DFT results

FeLiPO$_{4}$ (Pnma, orthorhombic) | r2SCAN, with HSE06's ε∞ | static dielectric constant 8.3
wurtzite AlN | PBE0 | static dielectric constant 8.1 [expt.: static permittivity 8.8 (298 K)]
NaClO$_{3}$ (P2$_{1}$3, cubic) | r2SCAN+D3 | static dielectric constant 5.0 [expt.: static permittivity 5.76 (301 K, unclamped, at 1 kHz)]
barium erbium zinc oxide (BaEr$_{2}$ZnO$_{5}$) (Pnma, orthorhombic) | revPBE+D3 | static dielectric constant 20.1 [expt.: static permittivity 16.3 (ceramic, at 9.9 GHz)]
LiIO$_{3}$ (P6$_{3}$, hexagonal) | PBE+D3 | static dielectric constant 8.8 [expt.: static permittivity 6.6 (for longitudinal-wave transducer element)]
chalcopyrite CdSiAs$_{2}$ | HSE06+D3 | static dielectric constant 12.3
yttrium vanadium oxide (YVO$_{4}$) (I4$_{1}$/amd, tetragonal) | r2SCAN+D3 | static dielectric constant 11.0 [expt.: static permittivity 11.03 (polycrystal, microwave TE01δ resonator)]
zinc telluride (ZnTe) (F$\bar{4}$3m, cubic) | HSE06+D3 | static dielectric constant 9.5 [expt.: static permittivity 10.1]
wurtzite GaN (P6$_{3}$mc, hexagonal) | revPBE | static dielectric constant 11.1 [expt.: static permittivity 9 (wurtzite)]
cubic Ba2CoWO6 (Fm-3m) | revPBE | static dielectric constant 35.8 [expt.: Ba(Co0.5W0.5)O3 (alloy, Fm-3m): static permittivity 19 (ceramic, microwave frequency)]
Li2B4O7 (I41cd) | PBEsol | static dielectric constant 6.2 [expt.: static permittivity 8.2 (single crystal, SAW substrate)]
RbTiO$_{5}$As (Pna2$_{1}$, orthorhombic) | PBE+D3 | static dielectric constant 21.7
ilmenite-type TiNiO$_{3}$ | PBEsol | static dielectric constant 26.4 [expt.: static permittivity 18 (ceramic)]
cubic BAs (F$\bar{4}$3m, cubic) | PBE+D3 | static dielectric constant 9.8
barium thulium zinc oxide (BaTm$_{2}$ZnO$_{5}$) (Pnma, orthorhombic) | BLYP | static dielectric constant 24.1 [expt.: static permittivity 16.1 (at 9.9 GHz)]
tetragonal scheelite VBiO$_{4}$ | r2SCAN (remark: with the DFT code's ε∞) | static dielectric constant 68.0 [expt.: VBiO4 (monoclinic scheelite): static permittivity 68 (ceramic, at microwave frequency)]